compound & symmetry & system & lab value & theory & remark & result \\
\hline
BiSe$_4$V & Cmmm & constrained to the BiNbSe$_4$ lattice & - & DFT-PBEsol & - & average nearest-neighbor distance ⟨d$_{NN}$⟩ 2.551 Å; V-site bond length averaged over the 6 nearest neighbours 2.488 Å \\
fluorite-type cobalt disilicide & Fm-3m & applied [001]–[110] shear of +3% & - & GFN1-xTB (tight binding) & - & E$_{strained}$ − E$_{unstrained}$ 2.247 meV/atom; shear stress τ 1.661 GPa \\
B$_{12}$C$_2$Ga & R-3m & - & - & PET-OMAD-S (machine-learned potential) & - & single-crystal elastic constant C44 147.6 GPa; VRH Poisson's ratio 0.146; isotropic aggregate V$_P$ 11.74 km/s; aggregate shear-wave velocity V$_S$ 7.560 km/s; θ$_D$ from the mean sound velocity 1247 K \\
cesium tellurium iodide (Cs$_2$TeI$_6$) & Fm-3m & - & - & DFT (r2SCAN) & - & cell volume per atom 46.8 Å3/atom \\
Ti3ReS8 & P-6m2 & - & - & PBE+D3(BJ) & - & theoretical energy band gap 0.00 eV \\
MgHgZnTe3 & Imm2 & -2% uniaxial strain along [010] & - & DFT-PBEsol & - & E$_{strained}$ − E$_{unstrained}$ 1.899 meV/atom; tension-positive uniaxial stress -0.926 GPa; hole conductivity effective mass (directional harmonic mean) 0.165 m_e \\
potassium tantalate (KTaO$_3$) & Cmcm & - & KTaO3 (cubic, Pm-3m): density 7.015 g/cm³ (single crystal) & DFT-PBEsol & - & D$_{calc}$ 4.511 g/cm3; average nearest-neighbor distance ⟨d$_{NN}$⟩ 2.022 Å; unit-cell parameter a 7.690 Å; b-axis length 8.930 Å; unit-cell parameter c 5.748 Å; K-site bond length averaged over the 4 nearest neighbours 2.575 Å \\
rock salt lithium bromide & Fm-3m & - & a = 5.5 Å (rock-salt, powder X-ray diffraction), density 3464 kg/m³ (298 K) & DFT-PBEsol & - & unit-cell parameter a 5.410 Å; D$_{calc}$ 3.644 g/cm3; average nearest-neighbor distance ⟨d$_{NN}$⟩ 2.705 Å \\
IrPt$_3$Si$_4$ & Pm & - & - & PET-OMat-S (machine-learned potential) & - & Hill-averaged shear modulus G$_H$ 78.66 GPa; isotropic Young's modulus in the Voigt–Reuss–Hill (VRH) scheme 207.0 GPa; VRH Poisson's ratio 0.316; isotropic aggregate V$_P$ 4.883 km/s; aggregate shear-wave velocity V$_S$ 2.533 km/s; θ$_D$ from the mean sound velocity 341.8 K \\
EuS$_2$Zn & R-3m & - & - & LDA (VWN) & - & magnetization M 1.75 μ_B/atom \\
AgH$_2$Zn & P4/mmm & - & - & DFT-PBEsol & - & lowest ω$_{opt}$(Γ) (< 0 if imaginary) -643.7 cm^-1 \\
PbF4 & I4/mmm & at 4 GPa & PbF4 (I4/mmm) at ambient pressure: volume 14.48 Å³/atom (diffraction) & PBEsol+D3(BJ) & - & cell volume per atom 12.9 Å3/atom \\
In4AsSb3 & P-43m & - & - & PET-OMat-S (machine-learned potential) & - & bulk elastic modulus 37 GPa \\
BrCsI$_2$Sn & P4/mmm & - & - & revPBE & - & lowest ω$_{opt}$(Γ) (< 0 if imaginary) -59.13 cm^-1 \\
AsB$_4$N$_3$ & Cm & - & - & DFT (r2SCAN) & - & ΔE$_f$ -0.41 eV atom⁻¹ \\
O$_8$Si$_3$Sn & Immm & - & - & DFT (r2SCAN) & - & bulk elastic modulus 272 GPa \\
Al$_2$PSb & P3m1 & - & - & DFT (r2SCAN) & doubtful: it includes the strain energy of another functional's geometry & ΔE$_f$ -0.42 eV atom⁻¹ \\
magnesium germanium nitride (MgGeN$_2$) & P3m1 & ε = +3% along [0001], all other strain components zero & MgGeN2 (Pna21): band gap 4.28 eV (film, optical transmittance) & HSE06@PBE & - & theoretical energy band gap 1.39 eV \\
ScGe2SbTe5 & P3m1 & - & - & GLLB-SC & - & hole conductivity effective mass (directional harmonic mean) 0.126 m_e \\
MoN$_2$Ta & P-3m1 & - & - & LAK & - & DOS within ~0.2 eV of E$_F$ 0.405 states/eV per atom; average Fermi velocity 6.054 10⁵ m/s \\
C$_5$Nb$_4$V & R-3m & P = 2 GPa & - & DFT-PBEsol & - & unit-cell parameter a 3.104 Å; unit-cell parameter c 37.77 Å; D$_{calc}$ 7.631 g/cm3; average nearest-neighbor distance ⟨d$_{NN}$⟩ 2.179 Å; shortest center-to-vertex distance in the C coordination polyhedron 2.118 Å; largest C–ligand distance in the first coordination shell 2.219 Å \\
SeTeZr & P3m1 & - & - & PBE+D3(BJ) & - & DOS within ~0.2 eV of E$_F$ 0.256 states/eV per atom; average Fermi velocity 4.225 10⁵ m/s \\
ZnGeN2 & R3m & +0.75% shear strain between [11-20] and [1-100] & unstrained ZnGeN2 (Pna21): band gap 3.3 eV (approximate value) & PBE0 & - & theoretical energy band gap 1.01 eV \\
As$_2$LaRh$_2$ & P4/nmm & +0.75% (001) biaxial strain & unstrained As2LaRh2 (tetragonal CaBe2Ge2-type, P4/nmm): band gap 0 eV (metallic, no gap) & DFT (r2SCAN) & - & theoretical energy band gap 0.00 eV \\